DFT results

According to RPBE, calcite (calcium carbonate) has a bulk modulus K of 64 GPa. As measured, it has a bulk modulus of 67 GPa (powder, synchrotron X-ray diffraction to 1.75 GPa).
At the vdW-DF3-opt2 level, orthorhombic YAu3 in Pmmn shows a volume of 19.7 A^3/atom.
At the LAK level, CuAlTe2 in I-42d shows a formation enthalpy of -0.41 eV per atom.
According to revPBE+D3, CuAl2-type Zr2Ni has a volume of 17.4 A^3/atom. As measured, Zr2Ni (I4/mcm) has a volume of 18.47 Å³/atom (diffraction).
According to r²SCAN+D3, rhombohedral lithium nitrate (LiNO3) in R-3c has a volume of 9.3 A^3/atom.
At the rev-vdW-DF2 level, ferroelectric sodium nitrite (remark: without LO-TO splitting) shows a highest-frequency Γ mode without LO–TO splitting of 1308 cm⁻¹. Experimentally, NaNO2 (Imm2) has a highest zone-centre phonon of 1320 cm⁻¹ (ferroelectric, 298 K, A1 internal mode nu1, only TO modes listed).
According to RPBE, Gd(NO3)(OH)2 in P21 (remark: it relaxed far from the starting structure; in its own antiferromagnetic order) has a magnetization M of 0.00 μB/atom.
According to r²SCAN+rVV10, AuIn2 in Fm-3m has a unit-cell parameter a of 6.526 Å. Experiment gives it a = 6.52 Å (fluorite, 298 K).